Compound; Symmetry; Case; Functional; Result; experiment
BaN6; P21/m; -; r2SCAN; "lattice constant a 5.450 Å; lattice constant b 4.390 Å; lattice constant c 9.631 Å"; a = 5.448, b = 4.399, c = 9.613 Å (single crystal, single-crystal X-ray diffraction, on the paper's own axes)
MnBiVO₅; P1, no. 1; Hf-on-vanadium substitution, 1 in every 4 substituted; HSE06; "lattice constant a 5.353 Å; lattice constant b 7.101 Å; lattice constant c 7.101 Å; mean distance from the doped site to its 4 nearest neighbours 1.942 Å; change in volume per atom 2.006 %"; -
CaRuO₄; I4₁/amd, no. 141; Na-on-Ca substitution, 1 in every 6 substituted; r2SCAN; "lattice constant a 7.365 Å; lattice constant c 6.518 Å; mean distance from the doped site to its 8 nearest neighbours 2.514 Å; change in volume per atom 0.133 %"; -
Pd₃Au₁₂In; P4/mmm, no. 123; -; r2SCAN; "lattice constant a 4.102 Å; lattice constant c 16.34 Å"; -
BaAu₂AlSn; Cmme, no. 67; -; r2SCAN; "lattice constant a 6.730 Å; lattice constant b 6.796 Å; lattice constant c 10.70 Å"; -
Ba₂CdTeO₆; R3̄, no. 148; -; HSE06; "lattice constant a 5.925 Å; lattice constant c 14.44 Å"; -
AlB2-type magnesium diboride; P6/mmm, no. 191; Ga-on-B substitution, 1 in every 48 substituted; r2SCAN; "lattice constant a 3.092 Å; lattice constant c 3.527 Å; mean distance from the doped site to its 3 nearest neighbours 2.009 Å; change in volume per atom 2.078 %"; -
La₂Te₅; P2₁/m, no. 11; Se-on-Te substitution (site 5 of 5), 1 in every 20 substituted; r2SCAN+D3(BJ); "lattice constant a 4.448 Å; lattice constant b 4.432 Å; mean distance from the doped site to its 6 nearest neighbours 3.169 Å; change in volume per atom -0.892 %"; -
Mg3SnSe4; I-42m; Cu substituting for Sn, 1 in 5; r2SCAN; "lattice constant a 6.062 Å; lattice constant c 12.12 Å; mean distance from the doped site to its 4 nearest neighbours 2.482 Å; change in volume per atom -3.892 %"; -
Sc₄Ga₃Si; Pmm2, no. 25; -; r2SCAN; "lattice constant a 3.811 Å; lattice constant b 4.041 Å; lattice constant c 10.11 Å"; -
wolframite-type ScNbO4; P2/c; Hf substituting for Nb, 1 in 4; r2SCAN; "lattice constant a 4.845 Å; lattice constant b 5.701 Å; lattice constant c 5.140 Å; mean distance from the doped site to its 6 nearest neighbours 2.087 Å; change in volume per atom 1.662 %"; -
MgScTiS4; Imma; Hf substituting for Ti, 1 in 4; r2SCAN; "lattice constant a 7.403 Å; lattice constant b 7.522 Å; lattice constant c 10.57 Å; mean distance from the doped site to its 6 nearest neighbours 2.550 Å; change in volume per atom 1.151 %"; -